First-principles data

According to HSE, the yttrium zirconium oxide Y₂ZrO₅ in C2/c, #15 has a calculated band gap of 4.9 eV.

According to HSE, LaTeCl in Pnma, #62 has a calculated band gap of 1.5 eV.

At the HSE level, Cu2CdSiSe4 in I-42m shows a calculated band gap of 1.5 eV.

According to DD-r²SCANH with spin-orbit coupling, In₆TeO₁₂ in R3̄, #148 has a calculated band gap of 3.8 eV.

At the GW (G0W0 from r²SCAN) level, the strontium gallium nitride Sr₃GaN₃ in P6₃/m, #176 (start: r²SCAN) shows a calculated band gap of 1.4 eV.

At the G0W0 with spin-orbit coupling level, the lead bismuth sulfide Pb₅Bi₂S₈ in C2/m, #12 shows a calculated band gap of 0.6 eV.

According to G0W0 with spin-orbit coupling, Ge₂P₂S₆ in Pc, #7 has a calculated band gap of 3.3 eV.

According to r²SCAN, Dy2InGe2 in P4/mbm (remark: 4f levels left out) has a calculated band gap of 0.0 eV.

According to r²SCAN, Y3As2Te in P-3m1 has a calculated band gap of 0.0 eV.

According to HSE, the barium chromium oxide BaCr₂O₄ in Pmmn, #59 has a calculated band gap of 3.8 eV.

At the GW (G0W0 from r²SCAN) level, Be₈Ge₈BiAs₃P₁₂ in C2, #5 (start: r²SCAN) shows a calculated band gap of 1.4 eV.

At the HSE level, Te₂O₃F₂ in P1̄, #2 shows a calculated band gap of 4.7 eV.

At the HSE level, TbB₃O₆ in Pbcn, #60 (remark: 4f levels left out) shows a calculated band gap of 7.2 eV.

According to an optimally tuned hybrid with spin-orbit coupling, AgBiF4 in P4/mmm has a calculated band gap of 5.6 eV.

At the HSE level, K2WO4 in Pnma shows a calculated band gap of 6.2 eV.

At the HSE06+D3 level, SbO₂(CH₄N₂)(CH₅PO₃N₂)₃(OH) in P1, #1 shows a calculated band gap of 5.8 eV.

According to HSE, KBa4Sb3O in I4/mcm has a calculated band gap of 1.6 eV.

According to BEEF-vdW, intermetallic Ca₂Ga₃ in Fdd2, #43 has a calculated band gap of 0.0 eV.

In experiments on GeTe (distorted rock salt, R3m), the band gap is 0.6 eV. According to HSE, GeTe in Cmcm has a calculated band gap of 0.0 eV.

According to an optimally tuned hybrid with spin-orbit coupling, the potassium copper oxide KCuO in Cmcm, #63 has a calculated band gap of 3.3 eV.

At the HSE level, Cs₂TiO₈P₂ in Pnma, #62 shows a calculated band gap of 5.6 eV.

At the HSE level, Zn₂Ge₂As₃P in C2, #5 shows a calculated band gap of 1.4 eV.

In the lab, Ba2Cu2Cd2S5 (C2/m) shows a band gap of 2.21 eV (UV-vis diffuse reflectance). According to HSE, the barium copper cadmium sulfide Ba₂Cu₂Cd₂S₅ in C2/m, #12 has a calculated band gap of 2.3 eV.

According to HSE, GeSb₄Se₇ in P3̄m1, #164 has a calculated band gap of 0.4 eV.

According to r²SCANh, the yttrium copper cobalt oxide Y₇Cu₁₆CoO₃₂ in C2, #5 has a calculated band gap of 1.1 eV.

As measured, Sr2MgWO6 (phase not stated) has an optical gap of 3.6 eV (absorption onset, approximate). At the HSE level, Sr2MgWO6 in Fm-3m shows a calculated band gap of 4.3 eV.

At the HSE level, Sr₄As₂O in I4/mmm, #139 shows a calculated band gap of 1.8 eV.

Experimentally, BaAg2SnS4 (orthorhombic, I222) has a band gap of 1.88 eV (single crystal). According to HSE, the barium silver tin sulfide BaAg₂SnS₄ in I4̄2m, #121 has a calculated band gap of 1.3 eV.

At the r²SCAN level, the lead oxide Pb₂₀O₁₉ in P4̄, #81 (spin-paired calculation) shows a calculated band gap of 0.8 eV.

At the HSE level, Pb(HCO₂)₂ in P2₁2₁2₁, #19 shows a calculated band gap of 5.2 eV.

According to r²SCANh, ScWN3 in R3c has a calculated band gap of 2.5 eV.

According to G0W0 with spin-orbit coupling, K₃TeF₇ in Cm, #8 has a calculated band gap of 7.6 eV.